Calculated properties

La₃Ru₂Ga₃ (space group C2/m, monoclinic)
functional: r2SCAN
second-order elastic constant C44: 30.8 GPa
second-order elastic constant C55: 13.8 GPa
second-order elastic constant C66: 51.9 GPa
second-order elastic constant C15: 3.4 GPa
second-order elastic constant C25: -2.7 GPa
second-order elastic constant C35: -4.4 GPa

CePd₂P₂ (space group I4/mmm, tetragonal)
functional: r2SCAN
magnetic moment: 0.17 μB/atom
experiment: saturation moment per atom 0.386 μB (ThCr2Si2-type tetragonal, single crystal, VSM magnetometry)

In2CrPuO8 (space group Cmmm)
functional: r2SCAN+U
per-atom electron population of the occupied In(5s) states: 0.5
VBM-referenced center of mass of the occupied In 5s partial DOS: -5.74 eV
per-atom electron population of the occupied In(5p) states: 0.7
VBM-referenced center of mass of the occupied In 5p partial DOS: -4.08 eV
per-atom electron population of the occupied Cr(3d) states: 3.9
VBM-referenced center of mass of the occupied Cr 3d partial DOS: -3.23 eV

Ba₄SnBi (space group I4₁/amd, tetragonal)
functional: r2SCAN
⟨q_Bader⟩(Ba): 1.14 e
⟨q_Bader⟩(Sn): -2.49 e
⟨q_Bader⟩(Bi): -2.09 e

US₂O₉ (space group P1̄, triclinic)
functional: r2SCAN
electron effective mass for density of states calculations: 31 m0
effective DOS Nc (T = 300 K): 4.3e+21 per cm³
energy of the next conduction band above the lowest one: 0.00 eV
hole effective mass mh*: 8.7 m0
mh* (DOS): 6.6 m0
Nv at 300 K: 4.3e+20 per cm³

Ta₅Ga₂As (space group Fmmm, orthorhombic)
functional: r2SCAN
CIE L*: 77
a* coordinate in CIELAB color space: 0.00
CIE 1976 b* coordinate: 2
chroma in the CIE L*a*b* colour space: 2

RbBaPaSe₄ (space group I4mm, tetragonal)
functional: r2SCAN+rVV10
formation energy from the elements: -1.79 eV/atom

La₂CCl (space group R3̄m, rhombohedral)
functional: r2SCAN
hyperbolic bandwidth: 0.57 eV
average interband ε₂ between 800 and 2500 nm: 4.6

Rh₃IrZn (space group C2/m, monoclinic)
functional: r2SCAN
PDOS(EF) of rhodium 4d orbitals per eV per atom of Rh: 1.20
PDOS(EF) of iridium 5d orbitals per eV per atom of Ir: 0.89
PDOS(EF) of zinc 3d orbitals per eV per atom of Zn: 0.024

NaInOS (space group Pmc21)
functional: r2SCAN shifted to the HSE06 gap
na(589 nm): 2.10
refractive index n along [010] at λ = 589 nm: 1.99
refractive index along the c axis at 589 nm: 1.94

Ba₂CaS₃ (space group P3̄m1, trigonal)
functional: r2SCAN+rVV10
second-order elastic constant C11: 84.2 GPa
second-order elastic constant C12: 28.9 GPa
second-order elastic constant C13: 36.4 GPa
second-order elastic constant C33: 85.1 GPa
second-order elastic constant C44: 39.5 GPa
second-order elastic constant C14: 10.9 GPa

YCo₄Ge₆ (space group I4̄2m, tetragonal)
functional: r2SCAN
remark: metallic, and in good metals electrons carry most of the heat
Pugh's ratio B/G: 2.13
longitudinal elastic wave velocity (vl): 5.53 km s⁻¹
speed of sound (transverse waves): 2.97 km s⁻¹
vm: 3.32 km s⁻¹
Debye temperature: 400 K
minimum lattice thermal conductivity: 1.0 W m-1 K-1

Y₂GeTe₄ (space group C2/m, monoclinic)
functional: HSE06
calculated minimum direct band gap: 1.47 eV
calculated electronic band gap Eg with SOC included: 1.13 eV
calculated minimum direct band gap with spin-orbit coupling: 1.27 eV

K₂TlInTe₄ (space group I4̄2m, tetragonal)
functional: r2SCAN+rVV10
energy separation between the two highest valence bands: 0.09 eV

CaIn₆Sn₂ (space group P3̄m1, trigonal)
functional: r2SCAN
calcium electric field gradient (Vzz): -1.13 ×10²¹ V/m²
ηQ(Ca): 0.00
size of the Ca NMR quadrupolar coupling CQ: 1.12 MHz
highest Ca NQR frequency: 0.239 MHz
tin electric field gradient (Vzz): -4.49 ×10²¹ V/m²
ηQ(Sn): 0.00

Yb(CO₃)(OH) (space group P2₁2₁2₁, orthorhombic)
functional: r2SCAN
formation energy from the elements: -2.15 eV/atom